DFT results

According to BLYP, filled skutterudite CeFe₄P₁₂ in Im-3, No. 204 has a V/N of 14.8 Å³/atom. At the revPBE level, calcite (CaCO$_{3}$) shows a V/N of 13.1 Å³/atom. In experiments on CaCO3 (R-3c), the volume is 12.25 Å³/atom (297 K, diffraction). At the vdW-DF3-opt2 level, orthorhombic HgCl$_{2}$ in Pnma, #62 shows a V/N of 26.8 Å³/atom. Measurements on it find a volume of 27.37 Å³/atom (diffraction). According to r2SCAN+D4, monoclinic GeP in C2/m, #12 has a V/N of 21.5 Å³/atom. Experimentally, it has a volume of 20.75 Å³/atom (90 K, diffraction). At the BLYP level, zinc blende CuBr shows a V/N of 25.3 Å³/atom. In experiments on it, the volume is 23.03 Å³/atom (diffraction). According to HSEsol, orthorhombic AgIO$_{3}$ in Pca2$_{1}$, #29 has a V/N of 15.1 Å³/atom. In experiments on it, the volume is 15.94 Å³/atom (diffraction). According to r2SCAN+D4, monoclinic SnGeS$_{3}$ in P2$_{1}$/c, #14 has a V/N of 25.4 Å³/atom. When it is measured, the volume is 24.47 Å³/atom (diffraction). According to PBE+U, Ag2MoO4 in Fd-3m has a V/N of 15.0 Å³/atom. As measured, Ag2MoO4 (Fd-3m) has a volume of 14.45 Å³/atom (298 K, diffraction). At the LAK level, wurtzite ZnS shows a V/N of 20.4 Å³/atom. Experimentally, it has a volume of 19.81 Å³/atom (diffraction). According to SCAN, CuH in P63mc has a V/N of 7.8 Å³/atom. Experiment gives CuH (P63mc) a volume of 8.36 Å³/atom (diffraction). At the LAK level, LaAu2Ge2 in I4/mmm shows a V/N of 22.0 Å³/atom. At the revPBE level, low-temperature argyrodite Ag$_{8}$SnSe$_{6}$ (remark: it relaxed far from the starting structure) shows a V/N of 25.3 Å³/atom. Experiment gives it a volume of 22.80 Å³/atom (diffraction). According to revTPSS, orthorhombic CrC$_{6}$O$_{6}$ in Pnma, #62 (remark: it relaxed far from the starting structure) has a V/N of 23.1 Å³/atom. In experiments on CrC6O6 (Pnma), the volume is 15.90 Å³/atom (diffraction). According to optB86b-vdW, orthorhombic CsPbBr$_{3}$ in Pnma, #62 (remark: it relaxed far from the starting structure) has a V/N of 39.3 Å³/atom. When it is measured, the volume is 39.83 Å³/atom (diffraction). At the r2SCAN0 level, layered perovskite Sr$_{2}$RuO$_{4}$ in I4/mmm, #139 shows a V/N of 13.5 Å³/atom. As measured, it has a volume of 13.64 Å³/atom (diffraction). At the MS2 level, cyanospinel K$_{2}$Zn(CN)$_{4}$ shows a V/N of 22.4 Å³/atom. Experiment gives K2Zn(CN)4 (Fd-3m) a volume of 22.41 Å³/atom (diffraction).